| Compound | Symmetry | System | Functional | Remark | Result | measured |
|---|---|---|---|---|---|---|
| Mg2Zn3Se3TeS | Cm | - | rev-vdW-DF2 | doubtful: it includes the strain energy of another functional's geometry | formation energy -0.87 eV per atom | - |
| chalcopyrite MgSiP<sub>2</sub> | - | ε_[110] = +1%, uniaxial | r²SCAN | - | calculated band gap 1.57 eV | unstrained MgSiP2 (chalcopyrite, I-42d): band gap 2.34 eV (UV-vis-NIR transmittance) |